Computed values

Ni8BC3 in P422
functional: DFT (r2SCAN)
volume: 9 Å³/atom

CrTaHfN3 in C2/m
functional: DFT (r2SCAN)
remark: doubtful
volume: 11 Å³/atom

Cd4O2TeSe in I-4
functional: SCAN+rVV10
volume: 22 Å³/atom

Sn2SeTe in Pmc21
functional: DFT (PBEsol)
volume: 29 Å³/atom

FeSbS in P21/c
functional: DFT (PBEsol)
volume: 16 Å³/atom
experimental value: volume = 16.63 Å³/atom (diffraction)

Ir4Zr3HfSb4 in P-42m
functional: vdW-DF3-opt2
volume: 22 Å³/atom

tin(IV) oxide (SnO2) in Fd-3m
functional: SevenNet-l3i5 (machine-learned potential)
volume: 15 Å³/atom
experimental value: SnO2 (P42/mnm): volume = 11.91 Å³/atom (diffraction)

Mg3Y3Ir2Au in P-62m
functional: MACE-MPA-0 (machine-learned potential)
volume: 21 Å³/atom

VOCl in Pmmn
functional: rev-vdW-DF2
volume: 16 Å³/atom
experimental value: volume = 16.44 Å³/atom (diffraction)

InYNa2Se4 in P2/m
functional: hybrid DFT (HSE06)
volume: 25 Å³/atom

TiRh5 in Cmmm
functional: DFT (r2SCAN)
volume: 14 Å³/atom

CdCs2GeS3O in P1
functional: DFT (PBEsol)
volume: 27 Å³/atom

Ag2Cu in P4/nmm
functional: DFT (PBEsol)
volume: 15 Å³/atom

AlCo4W in P-3m1
functional: DFT (PBEsol)
volume: 11 Å³/atom

BAl4PSb4 in Cm
functional: DFT (r2SCAN)
volume: 25 Å³/atom

Ni6Fe3Mn in P21/m
functional: DFT (r2SCAN)
volume: 11 Å³/atom

Nb2MnIr3 in P2/m
functional: DFT (r2SCAN)
volume: 15 Å³/atom

Mo5B2As in I4/mcm
functional: DFT (r2SCAN)
volume: 13 Å³/atom

RhCuLaGe2 in I-4m2
functional: PET-OMAD-S (machine-learned potential)
volume: 18 Å³/atom

Co5TaTi4 in P4/mmm
functional: DFT (r2SCAN)
volume: 14 Å³/atom

Pt3Ir in P4/nmm
functional: DFT (PBEsol)
volume: 15 Å³/atom

Au4HfSc in C2/m
functional: PET-OMat-S (machine-learned potential)
volume: 19 Å³/atom

Cu2In2Se3S in C2
functional: DFT (PBEsol)
volume: 23 Å³/atom

FeRu2V5 in I4/mmm
functional: DFT (r2SCAN)
volume: 13 Å³/atom